Calculated properties

FeB-type ZrGe was studied in SOGGA, where its formation energy from the elements equals -0.95 eV atom⁻¹. SrPtTl6 (P4/mmm) was studied in PBEsol, where its formation energy from the elements equals -0.11 eV atom⁻¹. monoclinic Fe-Zn-Ga compound FeZn6Ga6 (C2/m) was studied in r2SCAN, where its formation energy from the elements equals 0.06 eV atom⁻¹. tetragonal K2SeF2Cl4 (I4/mmm) was studied in r2SCAN, where its formation energy from the elements equals -1.62 eV atom⁻¹. tetragonal Ce-Ir-Ga compound CeIrGa3 (I4mm) was studied in r2SCAN (remark: doubtful: it includes the strain energy of another functional's geometry), where its formation energy from the elements equals -0.70 eV atom⁻¹. Within r2SCAN, WCo2Ni (I-4m2) is found to have a formation energy from the elements of 0.07 eV atom⁻¹. tetragonal calcium bismuth tantalum oxide CaBi2Ta2O9 (I4/mmm) was studied in WC (remark: doubtful: it includes the strain energy of another functional's geometry), where its formation energy from the elements equals -2.40 eV atom⁻¹. Na2ZnBr4 (Cmmm) was studied in HSE06 (remark: doubtful: it includes the strain energy of another functional's geometry), where its formation energy from the elements equals -1.43 eV atom⁻¹. tetragonal barium cerium iron oxide BaCeFe2O6 (P4/mmm) was studied in r2SCAN (remark: doubtful), where its formation energy from the elements equals -2.48 eV atom⁻¹. Within TM, BiTlF6 (R-3) (remark: doubtful: it includes the strain energy of another functional's geometry) is found to have a formation energy from the elements of -2.16 eV atom⁻¹. Within rMS-RPBEl, rhombohedral Zr2Hf3C4N (R3m) (remark: doubtful: it includes the strain energy of another functional's geometry) is found to have a formation energy from the elements of -1.14 eV atom⁻¹. Bi2GeTe4 (I-4m2) was studied in LDA (remark: doubtful: it includes the strain energy of another functional's geometry), where its formation energy from the elements equals -0.02 eV atom⁻¹. When Bi2GeTe4 (alloy, R-3m) is measured, the formation enthalpy is -0.1688 eV/atom (quantitative DTA).